Task: estimate the HSE06@PBE result for tetragonal MgSn5O6 (#99) (biaxial ε∥ = -2%, (001) plane).
Answer: calculated Eg (direct) 1.890 eV

Q: What does DFT-HSE06 give for triclinic Zn2Si2AsP2Sb (#1)?
A: The calculated Eg (direct) is 1.499 eV.

Q: What does DFT-r2SCAN give for monoclinic C28H16S2 (#14)?
A: The calculated Eg (direct) is 2.227 eV.

Q: What does DFT-HSE06 give for monoclinic Cd2Ge3O8 (#12) ([100] axis strained uniaxially by -2.4%)?
A: The calculated Eg (direct) is 3.685 eV.

Task: estimate the DFT (LDA) result for tetragonal Cs2GeCl5Br (#107) ([001] axis strained uniaxially by +3%).
Answer: calculated Eg (direct) 1.934 eV

Q: What does DFT-HSE06 give for monoclinic SiGe5N8 (#6) (shear strain of +5.4% between the [001] and [010] directions)?
A: The calculated Eg (direct) is 4.204 eV, the E_strain is 8.726 meV/atom and the tangential stress is 4.336 GPa.

Task: estimate the revPBE0 result for BaScAuTe3 (Cmcm).
Answer: calculated Eg (direct) 1.798 eV

Q: What does DFT-HSE06 give for tetragonal AgCu2PSe4 (#111)?
A: The calculated Eg (direct) is 1.190 eV.

Measurements on Cd0.5Zn0.5S0.5Se0.5 (wurtzite, P63mc) find a band gap of 2.45 eV (film, 300 K, optical transmission).
Task: estimate the DFT-r2SCAN result for rhombohedral CdZnSSe (#160) (shear strain of +3.38% between the [1-100] and [0001] directions).
Answer: calculated Eg (direct) 1.258 eV

Task: estimate the HSE06+D3 result for trigonal Hf2SnS4Se2 (#156).
Answer: calculated Eg (direct) 2.142 eV and directionally averaged hole effective mass (harmonic mean) 0.327 m₀

Q: What does DFT-HSE06 give for trigonal SrMgZnF6 (#149) (biaxial ε∥ = +0.5%, (0001) plane)?
A: The calculated Eg (direct) is 7.798 eV, the E_strain is 0.133 meV/atom and the mean in-plane stress σ∥ (positive = tensile) is 0.558 GPa.

As measured, unstrained Ba0.5Sr0.5Nb2O6 (alloy, P4bm) has a smallest direct gap of 4.4 eV (photoelectrolysis quantum efficiency).
Q: What does DFT-HSE06 give for monoclinic BaSrNb4O12 (#10) (+2.4% (100) biaxial strain, out-of-plane dimension fixed)?
A: The calculated Eg (direct) is 4.443 eV.

Task: estimate the HLE16 result for BaBiCuSe3 (Cmcm).
Answer: calculated Eg (direct) 1.739 eV

Task: estimate the r²SCAN+D3(BJ) result for triclinic C8H8N18O8 (#2).
Answer: calculated Eg (direct) 1.917 eV

Task: estimate the DFT-HSE06 result for orthorhombic Sc3InGaN5 (#44) (biaxial ε∥ = -4.5%, (001) plane).
Answer: calculated Eg (direct) 1.772 eV, E_strain 73.49 meV/atom and mean in-plane stress σ∥ (positive = tensile) -24.36 GPa

Task: estimate the DFT-HSE06 result for cubic LiTiRhSn (#216) (cell parameters taken from LiZrRhSn).
Answer: calculated Eg (direct) 1.958 eV and directionally averaged hole effective mass (harmonic mean) 0.817 m₀

Task: estimate the DFT-r2SCAN result for tetragonal YGeTaO6 (#102).
Answer: calculated Eg (direct) 3.185 eV

Q: What does DFT-HSE06 give for monoclinic Sc2Bi4O9 (#12)?
A: The calculated Eg (direct) is 2.298 eV.

Measurements on CdSe (α, P63mc) find a band gap of 1.74 eV (298 K).
Q: What does DFT-HSE06 give for rhombohedral CdSe (#160)?
A: The calculated Eg (direct) is 1.547 eV.

Q: What does DFT-PBEsol give for orthorhombic YbCl2 (#58) (cell parameters taken from YbBr2) (remark: 4f levels left out)?
A: The calculated Eg (direct) is 4.893 eV.

Q: What does DFT-HSE06 give for wolframite-type GaTaO4 (P2/c)?
A: The calculated Eg (direct) is 5.412 eV.

Task: estimate the HSE06+D3 result for triclinic C8H8O2Te2 (#2) (+1% (001) biaxial strain, out-of-plane dimension fixed).
Answer: calculated Eg (direct) 1.334 eV

Task: estimate the rVV10 result for C6H9N3S2 (P21) (+2.4% biaxial strain in the (001) plane, other dimensions held) (remark: doubtful: the cell isn't fully relaxed).
Answer: calculated Eg (direct) 1.786 eV

Task: estimate the DFT-HSE06 result for cubic PtN2 (#205) (-1.5% (111) biaxial strain, out-of-plane dimension fixed).
Answer: calculated Eg (direct) 3.083 eV, directionally averaged hole effective mass (harmonic mean) 0.297 m₀, E_strain 10.94 meV/atom and mean in-plane stress σ∥ (positive = tensile) -13.29 GPa

Q: What does DFT-HSE06 give for YAlO3 (Pnma) (+2% biaxial strain in the (100) plane)?
A: The calculated Eg (direct) is 7.157 eV.

Q: What does HSE12s give for trigonal Hg2Zn4SeTe5 (#156)?
A: The calculated Eg (direct) is 0.678 eV.

Q: What does PBE0@PBE give for a sheet of Tl3Ga3Se4Te2?
A: The calculated Eg (direct) is 1.751 eV.

Task: estimate the PBE0@PBE result for trigonal W4S2Se5Te (#156).
Answer: calculated Eg (direct) 1.527 eV

Task: estimate the r²SCAN+D3(BJ)-ATM result for orthorhombic SrSO (#44) (cell parameters taken from CaSO).
Answer: calculated Eg (direct) 1.836 eV

Experimentally, unstrained ZnSnP14 (Pnma) has a band gap of 1.6 eV.
Q: What does optB88-vdW give for orthorhombic ZnSnP14 (#62) (uniaxial ε_[010] = +3%, ε⊥ = 0)?
A: The calculated Eg (direct) is 1.234 eV.

Q: What does DFT-HSE06 give for W2Mo2SeTe7 (P3m1) (-1% uniaxial strain along [1-100])?
A: The calculated Eg (direct) is 0.866 eV.

In experiments on C22H14 (P-1) at ambient pressure, the optical gap is 1.78 eV (10 K, reflectance and transmission).
Task: estimate the HISS result for C22H14 (P-1) (at 0.5 GPa).
Answer: calculated Eg (direct) 1.262 eV